Calculated properties

InAl2As3 [I-4m2]; GLLB-SC; theoretical energy gap 2.01 eV
Al6P5As [P3m1], +2% biaxial strain in the (0001) plane; DFT (PBEsol); strain-induced change in total energy 9.051 meV/atom; average in-plane stress (tensile positive) 3.445 GPa
chalcopyrite-type LiPN2; HSE06@PBE; theoretical energy gap 5.11 eV
Cs2CdSe2O6 [R-3m]; PW91 (remark: doubtful: it includes the strain energy of another functional's geometry); formation energy per atom -1.27 eV/atom
SnBiSbTe4, two-dimensional (2D) nanosheet, uniaxial ΔL/L_0 = +2% along the in-plane direction orthogonal to a shortest lattice vector; DFT (LDA); theoretical energy gap 0.52 eV
SnGe4SiN8 [Pm], ε_[100] = -2.4%, uniaxial; HSE06@PBE; theoretical energy gap 3.36 eV
Ti2ZrMoSi4 [Pm], +3.6% strain along [100], no Poisson relaxation; MACE-MPA-0 (machine-learned potential); strain-induced change in total energy 16.14 meV/atom; uniaxial normal stress (compression negative) 9.037 GPa
YCd2 [P6/mmm], ε_biax = +4.5% in the (11-20) plane, all other strains zero; PW91; average DOS within approximately ±0.2 eV of the Fermi level 0.811 states/eV per atom; avg. Fermi velocity v_F 4.879 10⁵ m/s
In4Al2P5Sb [Cm]; PBEsol+D3 (remark: doubtful: the gap is so narrow that the bands may be crossed or inverted); theoretical energy gap 0.06 eV
tetragonal perovskite BaTiO3, at 8 gigapascals; rigid-ion Morse (force field) (remark: doubtful; without LO-TO splitting); maximum zone-center phonon frequency (no LO-TO splitting) 684 cm⁻¹ [measured: BaTiO3 (P4mm) at ambient pressure: highest zone-centre phonon = 519 cm⁻¹ (polycrystal, Raman)]
TiW4Ru5 [P4/mmm], +0.8% (001) biaxial strain; DFT (r2SCAN); volume 14.8 Å³ per atom
Ge3Si3N8 [Imm2], +2% biaxial strain in the (001) plane; DFT (PBE); theoretical direct band gap 1.999 eV
FeB2 [P6/mmm]; DFT (LDA); theoretical energy gap 0.00 eV
Co2TiAg [Pmm2], on the lattice of Co2NiAg; DFT (r2SCAN); average DOS within approximately ±0.2 eV of the Fermi level 0.821 states/eV per atom; avg. Fermi velocity v_F 2.703 10⁵ m/s; spin polarization P close to the Fermi level -30.89 %; maximum site-projected spin moment 1.610 Bohr magnetons
wurtzite GaN [P63mc], -1.5% biaxial strain in the (0001) plane; HSE06@PBE; theoretical energy gap 3.30 eV [measured: unstrained GaN (wurtzite, P63mc): band gap = 3.5 eV (300 K)]
Co2NiAl [P-6m2]; MACE-MPA-0 (machine-learned potential); isotropic shear modulus μ (Hill approximation) 79.82 GPa; VRH Young's modulus 207.8 GPa; stiffness matrix element C11 270.4 GPa; stiffness matrix element C12 126.9 GPa; stiffness matrix element C13 106.2 GPa; stiffness matrix element C33 357.8 GPa